Computed values

Formula, Space group, Case, Functional, Remark, Result, experimental value
hexagonal ZrCrN2, "P-6, hexagonal", -, DFT-PBEsol, doubtful, net spin moment 0.10 μB/atom, -
hexagonal Zr3Al3C5, "P63/mmc, hexagonal", at 6 GPa, DFT-r2SCAN, -, average volume per atom 11.9 Å^3/atom, -
cubic TiSi (titanium monosilicide), "F-43m, cubic", -, PET-MAD-S 1.6 (machine-learned potential), -, E − E(Pnma) 1484 meV per atom, -
monoclinic Ga4Al4NP7, "Cm, monoclinic", -, DFT-PBE, -, lattice parameter a 24.95 angstrom; unit cell dimension b 3.823 angstrom; unit-cell parameter c 6.583 angstrom; crystallographic density D_x 3.279 g/cm³; ⟨d_NN⟩ 2.271 angstrom; conventional-cell β 94.91 degrees, -
MgCoO2, Cm, -, DFT (LDA), -, calculated electronic band gap 0.16 eV, -
BiTeCl (bismuth tellurochloride), -, sheet, DFT-PBE, -, ΔH_f -0.44 eV per atom, -
trigonal Hg2SbI, "P3m1, trigonal", -, DFT-PBEsol, -, mean density of states in a window of roughly ±0.2 eV centred on E_F 0.381 states/eV per atom; average electron speed at the Fermi level 6.835 10⁵ m/s, -
rhombohedral GeCr2SiSe6, "R3, rhombohedral", -, DFT-HSE06, -, net spin moment 0.60 μB/atom, -
monoclinic InSb3SeTe5, "Cm, monoclinic", -, rSCAN, doubtful: it includes the strain energy of another functional's geometry, ΔH_f -0.14 eV per atom, -
monoclinic LuNbSe6, "Pm, monoclinic", -, PBE+D3(BJ), -, ΔH_f -0.86 eV per atom, -
monoclinic Co3Ni3Sn4S4, "Cm, monoclinic", +1.6% (001) biaxial strain, DFT (LDA), -, mean density of states in a window of roughly ±0.4 eV centred on E_F 0.657 states/eV per atom, -
trigonal Ge2InSbTe5, "P3m1, trigonal", -, r2SCAN+rVV10, -, mean density of states in a window of roughly ±0.4 eV centred on E_F 0.284 states/eV per atom, -
tetragonal LuSi2TaO8, "I-4m2, tetragonal", -, DFT (LDA), without LO-TO splitting, top zone-centre optical mode 1073 cm⁻¹, -
AlBN2, Pmm2, at 1 GPa, rev-vdW-DF2, doubtful, harmonic average of the effective mass of holes over crystal directions 1.062 m₀, -
orthorhombic MnFeNi2, "Pmmm, orthorhombic", -, DFT-PBEsol, -, mean density of states in a window of roughly ±0.4 eV centred on E_F 0.961 states/eV per atom; maximum spin magnetic moment on a single atom 2.759 μB, -
fcc cobalt, -, -, AM05, -, average volume per atom 10.4 Å^3/atom, volume 11.17 Å³/atom (diffraction)
rutile MgF2, P42/mnm, "+2% biaxial strain in the (001) plane, other dimensions held", SevenNet-0 (machine-learned potential), -, ΔE vs. the undeformed cell 5.153 meV per atom; half-trace of the in-plane stress tensor (compression negative) 3.477 GPa, -
orthorhombic TmFe6Si6, "Cmcm, orthorhombic", -, DFT-PBE, -, lattice parameter a 7.804 angstrom; unit cell dimension b 16.98 angstrom; unit-cell parameter c 4.905 angstrom, -
Sn2ZnO3, -, "sheet, ε_biax = +4% in plane", DFT-PBE, -, "ΔE vs. the undeformed cell 20.30 meV per atom; average in-plane stress σ_2D (+ tensile, − compressive) 2.131 N/m", -
La2YAl3O9, Cmmm, "+2.4% biaxial strain in the (001) plane, other dimensions held", DFT-PBEsol, -, conduction-band effective mass 0.51 m₀, -
scheelite-type KO4I, -, -, DFT-PBE, -, ΔH_f -0.55 eV per atom, formation enthalpy -461 kJ/mol (298 K)
Mg3CuO4, Pm-3m, +0.5% biaxial strain in the (001) plane, DFT-r2SCAN, -, average volume per atom 9.3 Å^3/atom, -
rhombohedral TlFeO3, "R-3c, rhombohedral", -2% (10-10) biaxial strain, DFT-PBE, -, mean density of states in a window of roughly ±0.2 eV centred on E_F 0.491 states/eV per atom; near-E_F spin polarization -47.74 %; maximum spin magnetic moment on a single atom 2.684 μB; ΔE vs. the undeformed cell 7.121 meV per atom; half-trace of the in-plane stress tensor (compression negative) -4.818 GPa, -
orthorhombic Zr3NbO8, "Pmmm, orthorhombic", -, SevenNet-l3i5 (machine-learned potential), -, average volume per atom 11.2 Å^3/atom, -